Q: What does HSE06 give for K2CaTiSe4 (space group P2/m)?
A: The calculated smallest direct gap is 0.971 eV.

Q: What does r²SCAN give for AlBr5Cd (space group Immm)?
A: The calculated smallest direct gap is 0.829 eV.

Task: estimate the r²SCAN result for Cu2B2S3Se (space group Pc) (+3% uniaxial strain along [100], other dimensions held).
Answer: calculated smallest direct gap 1.871 eV

Task: estimate the PBEsol result for GeO6Si2 (space group C222) (-1.6% biaxial strain in the (001) plane).
Answer: calculated smallest direct gap 4.426 eV

Q: What does WC give for ordered Rb0.4Na0.6Br (space group C2/m) (+1% uniaxial strain along [001])?
A: The calculated smallest direct gap is 4.010 eV.

Task: estimate the HSE06 result for Al5As6Ga (space group Pmm2) (at 0.5 GPa).
Answer: calculated smallest direct gap 2.096 eV

Q: What does vdW-DF3-opt2 give for Cs2S4ScY (space group P-3m1)?
A: The calculated smallest direct gap is 2.469 eV.

Task: estimate the TASK result for NiO8Pt3 (space group P-3m1) (+2.25% biaxial strain in the (0001) plane, other dimensions held).
Answer: calculated smallest direct gap 0.915 eV

Task: estimate the HSE06 result for beta-SnS (space group Cmcm).
Answer: calculated smallest direct gap 1.107 eV
Experimentally, SnS (Pnma) has a smallest direct gap of 1.23 eV (20 K, photoreflectance).

Task: estimate the HSE06 result for Be3Pb3S2Se4 (space group Cm).
Answer: calculated smallest direct gap 2.036 eV and median energy of the optical transitions 5.217 eV

Q: What does vdW-DF-cx give for K2Ge2H4ICl (space group Pm)?
A: The calculated smallest direct gap is 2.363 eV.

Q: What does DSH give for C14H24Pb2 (space group C2/m)?
A: The calculated smallest direct gap is 7.391 eV.

Q: What does PBE0 give for PdS2Tl2 (space group Cmc21) (on the lattice of K2PdS2)?
A: The calculated smallest direct gap is 1.521 eV.

Q: What does DD-PBE0 give for ClCuH2O (space group Pmma)?
A: The calculated smallest direct gap is 3.622 eV.

Q: What does HISS give for Cl10H6Pb4Si4 (space group P-1)?
A: The calculated smallest direct gap is 3.298 eV.

Task: estimate the LDA result for ordered CuInTe1.5S0.5 (space group C2) (remark: doubtful: the gap is so narrow that the bands may be crossed or inverted).
Answer: calculated smallest direct gap 0.091 eV

Q: What does HSE06 give for AsCd3Cl3 (space group Pm)?
A: The calculated smallest direct gap is 1.560 eV, the shear modulus (Hill average) is 7.11 GPa, the Young's modulus (Hill average) is 18.91 GPa, the Poisson's ratio (Hill average) is 0.330, the longitudinal speed of sound in a polycrystal is 2.743 km/s and the transverse speed of sound in a polycrystal is 1.381 km/s.

Q: What does HSE06 give for Ag3AsCd2O6 (space group C2/m) (+1.2% shear strain between [010] and [100])?
A: The calculated smallest direct gap is 1.428 eV, the energy relative to the unstrained cell is 0.274 meV/atom and the shear stress is 0.518 GPa.

Task: estimate the r2SCAN+D3(BJ) result for S (space group C2/c).
Answer: calculated smallest direct gap 1.905 eV

Q: What does HSE06+D3(BJ) give for C2H4N4 (space group P21/c) (at 1.5 GPa)?
A: The calculated smallest direct gap is 6.357 eV and the hole mass (harmonic mean over directions) is 6.022 m_e.

Task: estimate the LDA result for Br6C6 (space group P21/c).
Answer: calculated smallest direct gap 2.466 eV

Task: estimate the HSE06 result for Mg3HgZnS5 (space group R3m) (+0.5% biaxial strain in the (11-20) plane).
Answer: calculated smallest direct gap 2.223 eV, energy relative to the unstrained cell 0.301 meV/atom and mean in-plane stress, positive in tension 0.502 GPa

Task: estimate the r2SCAN+rVV10 result for PtSnTe6Ti (space group Cm) (remark: doubtful: the gap is so narrow that the bands may be crossed or inverted).
Answer: calculated smallest direct gap 0.336 eV

Task: estimate the EV93 result for HgMg5Se4Te2 (space group P3m1).
Answer: calculated smallest direct gap 1.055 eV